First-principles data

| formula | symmetry | case | method | remark | result | lab value |
|---|---|---|---|---|---|---|
| MgZr3 | No. 139 | +1.5% biaxial strain in the (001) plane, other dimensions held | HSE06 | doubtful: the average over energy may be far from the value at the Fermi level itself, and can even change the other way | average DOS within approximately ±0.2 eV of the Fermi level 0.598 states/eV per atom | - |
| MgIr2Ga | No. 123 | +1.5% biaxial strain in the (100) plane, other dimensions held | AM05 | - | average DOS within approximately ±0.2 eV of the Fermi level 0.320 states/eV per atom; mean magnitude of the group velocity on the Fermi surface 7.784 10⁵ m/s | - |
| WGe2 | No. 139 | +1.5% uniaxial strain along [100], other dimensions held | r2SCAN | - | average DOS within approximately ±0.2 eV of the Fermi level 0.208 states/eV per atom; mean magnitude of the group velocity on the Fermi surface 4.546 10⁵ m/s; E_strain 3.576 meV atom⁻¹; σ (uniaxial, tension positive) 5.034 GPa | - |
| alpha-Sr2VO4 | - | +3% biaxial strain in the (001) plane | r2SCAN | - | average DOS within approximately ±0.2 eV of the Fermi level 0.470 states/eV per atom; spin polarization ratio near the Fermi energy 99.94 %; highest spin magnetic moment among all atomic sites 0.875 μ_B; E_strain 16.87 meV atom⁻¹ | - |
| Ta3B4 | No. 71 | - | HSE06 | - | average DOS within approximately ±0.2 eV of the Fermi level 0.229 states/eV per atom | - |
| LuCoPO | No. 129 | -1.5% biaxial strain in the (001) plane | rMS-RPBEl | - | average DOS within approximately ±0.2 eV of the Fermi level 0.246 states/eV per atom; spin polarization ratio near the Fermi energy 40.08 %; highest spin magnetic moment among all atomic sites 0.454 μ_B | - |
| V3Mn2Fe | No. 123 | - | LDA | - | average DOS within approximately ±0.2 eV of the Fermi level 0.895 states/eV per atom; spin polarization ratio near the Fermi energy 26.26 %; highest spin magnetic moment among all atomic sites 0.377 μ_B | - |
| TiPtAuAg | I-4m2 | - | r2SCAN | doubtful: the average over energy may be far from the value at the Fermi level itself, and can even change the other way | average DOS within approximately ±0.2 eV of the Fermi level 0.745 states/eV per atom; mean magnitude of the group velocity on the Fermi surface 1.868 10⁵ m/s | - |
| MoPt2-type WPt2 | - | - | PBEsol+SOC | - | average DOS within approximately ±0.2 eV of the Fermi level 0.558 states/eV per atom | - |
| B19 TiAu | Pmma | +1.5% biaxial strain in the (001) plane | AM05 | - | average DOS within approximately ±0.2 eV of the Fermi level 1.158 states/eV per atom; mean magnitude of the group velocity on the Fermi surface 2.782 10⁵ m/s; spin polarization ratio near the Fermi energy 11.39 %; highest spin magnetic moment among all atomic sites 0.397 μ_B; E_strain 5.858 meV atom⁻¹; half-trace of the in-plane stress tensor (compression negative) 3.461 GPa | unstrained TiAu (orthorhombic Pmma): ordered moment 0.15 μB (for Ti, neutron diffraction) |
| CaPtSn | No. 129 | - | PBEsol | - | average DOS within approximately ±0.2 eV of the Fermi level 0.586 states/eV per atom | - |
| BaRuNiGe2 | No. 119 | - | HSE06 | - | average DOS within approximately ±0.2 eV of the Fermi level 0.232 states/eV per atom; G_VRH 44.05 GPa; Young's modulus (Voigt–Reuss–Hill average) 108.9 GPa; stiffness matrix element C11 151.9 GPa; stiffness matrix element C12 50.60 GPa; stiffness matrix element C13 48.16 GPa | - |